orthorhombic YCo4Ga (space group No. 65); DFT (r2SCAN); highest magnetic moment on any atom: 1.87 Bohr magnetons; saturation magnetization: 0.00 T; magnitude of the spin polarisation P at the Fermi energy: 0.0 %; energy gain of the FM state over the most stable alternative spin configuration: -23 meV per magnetic atom [experimental value: YCo4Ga (alloy, P6/mmm): saturation moment per atom = 0.7167 μB (4 K, magnetisation to 9 T); YCo4Ga (alloy, P6/mmm): ordered moment = 1.6 μB (for Co, 2 K, powder neutron diffraction)]
hexagonal Li2FeN (space group No. 191); DFT (r2SCAN); highest magnetic moment on any atom: 2.38 Bohr magnetons; saturation magnetization: 0.00 T; magnitude of the spin polarisation P at the Fermi energy: 0.0 %; energy gain of the FM state over the most stable alternative spin configuration: -263 meV per magnetic atom
orthorhombic BaPa2TiN5 (space group No. 71); hybrid DFT (HSE06); highest magnetic moment on any atom: 0.08 Bohr magnetons; saturation magnetization: 0.02 T
orthorhombic ferric arsenate (FeAsO4) (space group No. 63); r2SCAN+U; highest magnetic moment on any atom: 3.97 Bohr magnetons; saturation magnetization: 0.00 T; energy gain of the FM state over the most stable alternative spin configuration: -26.9 meV per magnetic atom [experimental value: FeAsO4 (P21/c): ordered moment = 4.01 μB (for Fe, 4.2 K, time-of-flight neutron powder diffraction)]